| formula | space group | case | theory | remark | cell volume per atom [A^3/atom] | measured |
|---|---|---|---|---|---|---|
| Y4PbPTe2 | Imma | - | HSE03 | - | 28.1 | - |
| ScNiCoGe | F-43m | at 15 GPa | DFT-LDA | - | 11.7 | - |
| hexagonal Ge2NbV | P-6m2 | at a pressure of 5 GPa | GGA-PBEsol | - | 16.3 | - |
| triclinic Cl4SW | P-1 | - | DFT-LDA | - | 22.6 | volume 26.27 Å³/atom (diffraction) |
| B2PN | I-42d | - | Hartree-Fock | - | 8.7 | - |
| tetragonal Ag6GaHg | P4/mmm | - | r²SCAN | - | 17.6 | - |
| triclinic C14H4Cl6N4 | P-1 | - | HSE06+D3(BJ) | - | 13.8 | - |
| hexagonal Cu5Ta | P-62m | - | SevenNet-l3i5 (machine-learned potential) | doubtful: it relaxed to a cell whose proportions differ from the given one's by over 8% | 12.8 | - |